First-principles data

ScTe (Fm-3m), (100) facet / r²SCAN+rVV10 / electron work function: 3.5 eV
cubic SrSnO3 (Pm-3m) / r2SCAN meta-GGA / ion-clamped dielectric constant (r²SCAN): 3.85
Hf2B3 (Cmcm) / RPA on RPBE's orbitals, for r²SCAN+rVV10's lowest face / surface energy γ (RPA): 2.48 J m⁻²
Nb3Ge2 (P4/mbm), (211) facet / r2SCAN meta-GGA / E_surf: 1.7 J m⁻²
Zn16Si7CO32 (Cm), (011) facet / r2SCAN meta-GGA / E_surf: 0.8 J m⁻²
LiNb2O4 (Pnnm) / r2SCAN meta-GGA (remark: the magnetic order is undecided) / net magnetic moment μ: 0.0 μB per atom
MAX-phase Zr2InN / r2SCAN meta-GGA / average formation energy E_f for a vacancy set: 2.02 eV
PaSc2 (R-3m) / r2SCAN meta-GGA / modulus of elasticity in shear: 35 GPa / elastic modulus (E): 89 GPa
Zr2NiAl3 (R-3m), (12-32) facet / r²SCAN+rVV10 / electron work function: 4.0 eV
CuGaTeSe (I212121) / r2SCAN meta-GGA / ion-clamped dielectric constant (r²SCAN): 10.75
Ba2GaHP4O14 (P-1) / an estimate of Ce³⁺'s light (r²SCAN+U ΔSCF and a learned potential's force constants) / estimated Stokes shift for trivalent cerium: 0.25 eV / estimated PL linewidth of each Ce(III) doublet component at room temperature: 200 meV
Pd2Sb3Te (P-3m1), (0001) facet / r2SCAN meta-GGA / E_ads(H) from r2SCAN: 0.38 eV / E_ads(O) from r2SCAN: 1.25 eV / E_ads(H) − E_ads(O) (r2SCAN): -0.88 eV
Th2CN (R-3m), (10-17) facet / r²SCAN+rVV10 / E_surf: 1.4 J m⁻²
A15 Cr3Ru (Pm-3n) / DFT (PBEsol) / modulus of elasticity in shear: 113 GPa / elastic modulus (E): 301 GPa
Ge32NSe31 (Pm-3m) / r2SCAN meta-GGA / atomic volume: 22 Å3/atom
Ba3Ag2S4 (C2/m), neutral S vacancy defect (Vac_{S}) / r2SCAN meta-GGA / vacancy-induced Δμ_tot: 0.00 μB
Zr3O (R-3c) / r²SCAN+rVV10 / elongation of the crystal's equilibrium form: 1.06 / particle flatness (Wulff model): 1 / weighted surface energy γ̄ (Wulff shape): 2.113 J m⁻² / E_f of a 5 nm nanoparticle: -1.262 eV/atom / particle sphericity from the Wulff construction: 0.96
ordered Mg0.5Zn0.5TiO3 (R3) / TASK / theoretical Eg^dir − Eg (TASK): 0.06 eV
CoGa15Si16O48 (P31m) / PBE0 / atomic volume: 11 Å3/atom
AgAu5 (C2/m) / r2SCAN meta-GGA / atomic volume: 17 Å3/atom
CuZn2GaS4 (Cm) / HSE06 hybrid DFT / net magnetic moment μ: 0.0 μB per atom
K6HgCl8 (Fm-3m) / HSE06 hybrid DFT / theoretical Eg^dir: 4.17 eV
Gd5Ru2O12 (C2/m) / r2SCAN meta-GGA / ρ_calc: 7.59 g/cm³ / formation energy ΔEcp relative to the most competing phases: -27 meV per atom / cohesive energy per atom: 6.44 eV/atom
MgZnTeSe (R3m), (01-18) surface / r²SCAN+rVV10 / E_surf: 0.5 J m⁻²
DyAlO3 (Pnma) / the study of doping limits (r²SCAN, against HSE06's band edges) / upper limit of the Fermi level under n-type doping, measured down from the CBM: 1.80 eV / VBM-referenced Fermi energy at the hole-doping limit: 0.81 eV
MgPd2Au (Fm-3m), (110) surface / r2SCAN meta-GGA / electron work function: 4.5 eV
CaGa2P2 (P63/mmc), (21-30) facet / r²SCAN+rVV10 / E_surf: 1.1 J m⁻²
VS3 (P21/m) / r²SCAN+rVV10 / net magnetic moment μ: 0.0 μB per atom
Ba2YMn3O8 (P4/mmm) / r2SCAN meta-GGA (remark: the magnetic order is undecided) / net magnetic moment μ: 0.0 μB per atom
Pd20Sb7 (R-3) / r²SCAN+rVV10 / ρ_calc: 11.21 g/cm³ / formation energy ΔEcp relative to the most competing phases: -7 meV per atom / cohesive energy per atom: 4.47 eV/atom / electronic DOS g(EF): 0.34 per eV per atom [measured: density = 11.3 g/cm³ (rhombohedral, X-ray diffraction)]
Ni2Co3O8 (C2/m) / r2SCAN meta-GGA / atomic volume: 10 Å3/atom
NbNiGe (Pnma), (112) facet, no spin / r2SCAN meta-GGA / electron work function: 4.7 eV